{"formula": "triclinic NiMn2NbO6", "sg": "P1", "xc": "r2SCAN+rVV10", "computed band gap [eV]": 0.85}
{"formula": "orthorhombic IrF4", "sg": "Fdd2", "case": "at a pressure of 5 GPa", "xc": "LDA", "computed band gap [eV]": 0.00}
{"formula": "W3Se2Te4", "sg": "P-6m2", "case": "+1% biaxial strain in the (0001) plane", "xc": "LDA", "computed band gap [eV]": 0.25}
{"formula": "triclinic Ge4Zn2O4Br3Cl", "sg": "P1", "case": "at a pressure of 2 GPa", "xc": "r2SCANh", "computed band gap [eV]": 3.16}
{"formula": "orthorhombic Ga5N2P2As", "sg": "Imm2", "case": "+2% [010] uniaxial strain, lateral dimensions fixed", "xc": "HSE06", "computed band gap [eV]": 1.24}
{"formula": "monoclinic Sr2IrAl2", "sg": "C2/m", "xc": "PBEsol+SOC", "computed band gap [eV]": 0.00}
{"formula": "inverse spinel Mg2TiO4", "sg": "Imma", "case": "+3% biaxial strain in the (001) plane", "xc": "GLLB-SC", "computed band gap [eV]": 5.03}
{"formula": "rhombohedral Bi2Se3", "sg": "R-3m", "case": "-0.5% uniaxial strain along [11-20]", "xc": "HSE06+D3", "computed band gap [eV]": 0.93, "observed": "unstrained Bi2Se3 (tetradymite, R-3m): band gap = 0.27 eV (298 K)"}
{"formula": "orthorhombic Ca3YNP2", "sg": "Immm", "xc": "QSGW", "computed band gap [eV]": 1.87}
{"formula": "tetragonal Ir2PtNi", "sg": "I-4m2", "xc": "HSE06", "computed band gap [eV]": 0.00}
{"formula": "rosiaite (PbSb2O6)", "case": "at a pressure of 7.5 GPa", "xc": "BLYP", "computed band gap [eV]": 2.04, "observed": "PbSb2O6 (P-31m): optical gap = 3.54 eV (taking the edge as indirect, at an unstated temperature, by diffuse reflectance, on a powder)"}
{"formula": "orthorhombic TaNbRu2Co2", "sg": "Imm2", "xc": "HSE06", "computed band gap [eV]": 0.00}